DFT results

| Formula | Symmetry | System | Method | Remark | Result | experiment |
|---|---|---|---|---|---|---|
| SnGe₂SiO₈ | C2/m | under biaxial strain of -1.5% in the (001) plane | PBE0@PBE | - | calculated E_gap 5.16 eV | - |
| SiGe₅N₈ | Pm | under biaxial strain of +1.5% in the (010) plane | DFT-PBEsol | doubtful | directionally averaged hole effective mass (harmonic mean) 3.085 m_0 | - |
| ZnWO₃ | C2/m | - | DFT-PBE | - | mean bond length between the W site and its 6 nearest neighbours 2.069 Å | - |
| B2 AlPd | Pm-3m | +0.8% uniaxial strain along [110] | MEAM (force field) | without LO-TO splitting | highest-frequency Γ mode without LO–TO splitting 262 1/cm | - |
| CsPbI₃ | Pm-3m | - | r2SCAN+D3(BJ) | - | directionally averaged hole effective mass (harmonic mean) 0.137 m_0; Hill-averaged shear modulus GH 8.34 GPa; Young's modulus (Voigt–Reuss–Hill average) 21.62 GPa; stiffness matrix element C11 43.04 GPa; stiffness matrix element C12 4.97 GPa | - |
| Sc2InAl3Mg3O12 | Cm | +1.5% biaxial strain in the (001) plane, other dimensions held | DFT-PBEsol | - | conduction-band effective mass 0.39 m_0 | - |
| MnCo₄Ni₃ | P-4m2 | - | MACE-MPA-0 (machine-learned potential) | - | formation energy per atom 0.00 eV/atom | - |
| MgCdZn2S4 | Cm | - | DFT-PBEsol | - | cell volume per atom 21.4 Å3/atom | - |
| beta-Zr | Im-3m | - | DFT-PBE | - | average DOS within approximately ±0.2 eV of the Fermi level 1.845 states/eV per atom; mean Fermi speed 4.063 10⁵ m/s; unscreened plasma energy averaged over polarisation directions 6.341 eV; orientationally averaged ρλ figure of merit 5.726 10⁻¹⁶ Ω m²; energy relative to hcp 83.45 meV/atom | - |
| GeSb₂Se₄ | R-3m | - | rVV10 | - | cell volume per atom 26.0 Å3/atom | - |
| KBiGe₂O₆ | I-42m | lattice fixed to that of KBiHf₂O₆ | DFT-r2SCAN | doubtful | directionally averaged hole effective mass (harmonic mean) 1.610 m_0 | - |
| InScN₂ | P3m1 | - | GW (G₀W₀@PBE) | - | calculated direct band gap 2.212 eV | - |
| FeCoPd | P3m1 | under uniaxial strain of +2% in the [0001] direction | revTPSS | - | average DOS within approximately ±0.2 eV of the Fermi level 1.123 states/eV per atom; mean Fermi speed 2.562 10⁵ m/s; spin polarization near EF -72.47 %; highest spin moment of any atom 2.760 Bohr magnetons | - |
| GeSn2C2 | Imm2 | - | rev-vdW-DF2 | - | cell volume per atom 17.6 Å3/atom | - |
| Mo₂NbN₃ | P-6 | under uniaxial strain of -1.5% in the [0001] direction | MACE-MPA-0 (machine-learned potential) | - | energy difference ΔE with respect to the unstrained lattice 2.024 meV/atom; uniaxial tensile stress (negative in compression) -3.847 GPa | - |
| NbAsP | Cm | at 12 GPa | DFT-PBEsol | - | lattice constant a 8.953 Å; b 3.212 Å; unit-cell parameter c 13.08 Å; D_calc 7.078 g/cm^3; mean distance to the closest neighbouring atom 2.458 Å; shortest bond length from Nb to its first coordination sphere 2.500 Å | - |
| RbAlO₂ | Fd-3m | +1.6% biaxial (111) strain at constant perpendicular cell length | DFT-PBEsol | - | calculated E_gap 3.14 eV | - |
| tetragonal ZrO₂ | - | at 7.5 GPa | PET-OMat-S+D3(BJ) (machine-learned potential) | - | cell volume per atom 10.9 Å3/atom | ZrO2 (P42/nmc) at ambient pressure: volume 11.16 Å³/atom (diffraction) |
| Mn₂RhGa | P4/mmm | - | DFT-PBEsol | - | cell volume per atom 13.5 Å3/atom | - |
| IrO₂ | Pa-3 | - | DFT-PBEsol | - | cell volume per atom 9.7 Å3/atom | IrO2 (P42/mnm): volume 10.68 Å³/atom (diffraction) |
| CdBe₄S₃Se₂ | R3m | - | DFT-PBEsol | - | static εr 8.3 | - |
| AlWMo₂ | P2/m | +1.6% biaxial (100) strain at constant perpendicular cell length | SCAN | - | calculated E_gap 0.00 eV | - |
| Hf5ZrN6 | P2/m | -1% biaxial strain in the (001) plane | DFT-r2SCAN | - | longest Zr–X distance (X = first-shell neighbor) 2.299 Å; perpendicular strain ε⊥ along the (001) normal 0.848 % | - |
| κ-Ga₂O₃ | - | - | CHGNet 0.3.0 (machine-learned potential) | - | cell volume per atom 10.6 Å3/atom | Ga2O3 (C2/m): volume 10.44 Å³/atom (273 K, diffraction) |